{"formula": "Ca₃Te₂Se", "sg": "Immm", "xc": "HSE06", "heat of formation [eV atom⁻¹]": -1.9}
{"formula": "Au₂MnGeSe₄", "sg": "I4̄2m", "xc": "HSE06", "density of states N(E) averaged over approximately E_F ± 0.4 eV [states/eV per atom]": 0.042, "spin polarization near the Fermi level [%]": 58.27, "highest spin moment of any atom [μ_B]": 4.576}
{"formula": "Zn₃AsI₃", "sg": "Pm", "xc": "PBEsol+U", "electron band mass [m_e]": 0.14}
{"formula": "gamma-TaNO", "xc": "PET-MAD-S 1.6+D3(BJ) (machine-learned potential)", "atomic volume [Å^3/atom]": 13, "experimental value": "volume = 13.51 Å³/atom (diffraction)"}
{"formula": "Zr₂PdPt₃Al₂", "sg": "P3m1", "xc": "PBEsol", "atomic volume [Å^3/atom]": 17}
{"formula": "ordered In₀.₅Al₀.₅BN₂", "sg": "Pm", "xc": "LDA", "heat of formation [eV atom⁻¹]": -0.9}
{"formula": "ZnSn₃O₄", "sg": "Pmm2", "xc": "r²SCAN+rVV10", "calculated smallest valence-to-conduction band gap at the same k-point [eV]": 1.880}
{"formula": "CuNi₂AuN", "sg": "P4/mmm", "xc": "HSE06", "heat of formation [eV atom⁻¹]": 0.0}
{"formula": "Sr₄Po₃S", "sg": "Pm3̄m", "xc": "r²SCAN", "calculated bandgap [eV]": 2.2}
{"formula": "Be2Cd2S3Se", "sg": "P3m1", "xc": "WC", "atomic volume [Å^3/atom]": 20}
{"formula": "MgZn₅SSe₅", "sg": "Pm", "xc": "MACE-MPA-0+D3(BJ) (machine-learned potential)", "B_0 [GPa]": 64}
{"formula": "TaIr₂", "sg": "P2/m", "xc": "HSEsol", "atomic volume [Å^3/atom]": 15}